First-principles data

With PBEsol, we obtain for a (110) thin film of lithium chloride (about 7 Å thick, with Ag for the outermost Li) an ionization potential (IP) of 6.06 eV.
Calculations on GdGaO3 (R3c) with LDA yield a formation energy of -3.06 eV/atom.
With PBEsol, we obtain for the S_Te⁰ defect (site 1 of 2) in monoclinic Pb4SnS2Te3 (C2/m) (30-atom cell) a calculated widest band gap in the vicinity of the Fermi level of 0.282 eV and a calculated energy of the lowest unoccupied state relative to the highest occupied state of 0.282 eV.
Calculations on the (11-20) facet of rhombohedral ordered In0.5Ga0.5P0.5Sb0.5 (R3m) (4.3 Å film) with PBEsol yield an ionization potential (IP) of 5.15 eV.
With SevenNet-0 (machine-learned potential), we obtain for the V_Mg⁰ defect (site 1 of 3) in trigonal MgMnTe2 (P3m1) (36-atom cell, from the pure elements) a defect formation energy of 2.11 eV.
Calculations on tetragonal ZrHfCN (P4/mmm) with PBE yield a DOS within ~0.4 eV of E_F of 0.219 states/eV per atom.
With LDA, we obtain for an isolated sheet of 1T-platinum disulfide (4 layers) a calculated bandgap of 0.46 eV. In the lab, PtS2 (1T layered, P-3m1) shows a band gap of 1.03 eV (few layers, film, 3.8 nm, 77 K, STS).
Calculations on an isolated sheet of monoclinic MgSn5O6 (Pm) (2 layers) with HSE06@PBE yield a calculated E_g^dir of 2.382 eV.
Calculations on N substituting for O (4-fold site) in SnSiO4 (Cmmm) (1 in 16) with PBE+D3 (remark: doubtful: it includes the strain energy of another functional's geometry) yield an energy of substitution of 3.85 eV.
Calculations on the (110) facet of orthorhombic AuIn4 (Ccce) (11.4 Å film) with PBE yield a specific surface energy of 0.44 J m⁻².
With r²SCAN, we obtain for a neutral Ni vacancy in MnNiP (P-62m) (27-atom cell) a DOS within ~0.4 eV of E_F of 0.582 states/eV per atom, a spin polarization near the Fermi level of -24.73 %, a net magnetic moment of the simulation cell (spin only) of 25.1 μB and a largest atomic spin magnetic moment of 2.999 μB.
With r²SCAN, we obtain for rhombohedral Pb3CdSe4 (R-3m) a calculated widest band gap in the vicinity of the Fermi level of 0.728 eV and a calculated energy of the lowest unoccupied state relative to the highest occupied state of 0.728 eV.